Simulation summary

r²SCAN predicts that Ca₅NbO₆ [C2/m] has a formation enthalpy of -2.84 eV per atom.
RS-DDH predicts that HfZr₂GeO₈ [P4̄2m] has a computed minimum direct band gap of 6.023 eV.
r²SCAN predicts that Ag2HgGeTe4 [I-4] has a unit cell dimension a of 6.421 Å, a lattice constant c of 12.54 Å, a calculated density of 6.416 g/cm³ and an average nearest-neighbour interatomic distance of 2.694 Å.
DFT-LDA gives CaGeN [P4/nmm] a mean density of states in a window of roughly ±0.2 eV centred on EF of 0.165 states/eV per atom.
SevenNet-0 (machine-learned potential) gives SrMg2In3Pd2 [Cm] a volume per atom of 23.4 Å³/atom.
rMS-RPBEl predicts that RuCoNiAl₃ [P4mm] (ε_biax = +1% in the (110) plane) has a volume per atom of 12.5 Å³/atom.
GGA-PBEsol gives scheelite-type hafnium orthosilicate (ε_biax = -1.2% in the (110) plane) a volume per atom of 9.5 Å³/atom. In experiments on unstrained HfSiO4 (I41/amd), the volume is 10.73 Å³/atom (diffraction).
DFT-LDA predicts that germanium(II) oxide [Imm2] (at a pressure of 4 GPa) has a volume per atom of 15.1 Å³/atom.
DFT-LDA gives In₄N₃As [P3m1] (-3.6% [0001] uniaxial strain) a computed energy band gap of 0.00 eV.
vdW-DF3-opt1 predicts that Y₆Ru₄AgAu [I4/mmm] has a mean density of states in a window of roughly ±0.4 eV centred on EF of 0.514 states/eV per atom.
GGA-PBEsol gives HgZn₃Se₃Te [P3m1] a Hill-averaged shear modulus GH of 20.56 GPa, a VRH Young's modulus of 54.85 GPa, an elastic stiffness constant C11 of 80.65 GPa, an elastic stiffness constant C12 of 41.52 GPa, an elastic stiffness constant C13 of 36.08 GPa and an elastic stiffness constant C33 of 109.9 GPa.
HSE gives Ga₃B₂P₅ [R3m] (lattice fixed to that of Ga₃B₂As₅) a computed energy band gap of 1.36 eV.
WC predicts that Mo₄InC₂As [P6̄m2] has a mean density of states in a window of roughly ±0.2 eV centred on EF of 0.601 states/eV per atom.
GGA-PBEsol predicts that AuMgBi [R3̄m] has a volume per atom of 24.5 Å³/atom.
r²SCAN predicts that La₄Hf₃ZrGe₄ [C2/m] has an average nearest-neighbor distance around Zr (CN = 8) of 2.968 Å and an average nearest-neighbor distance around Hf (CN = 8) of 2.954 Å.
r²SCAN gives Mg₂GaGe [C2] a volume per atom of 19.7 Å³/atom.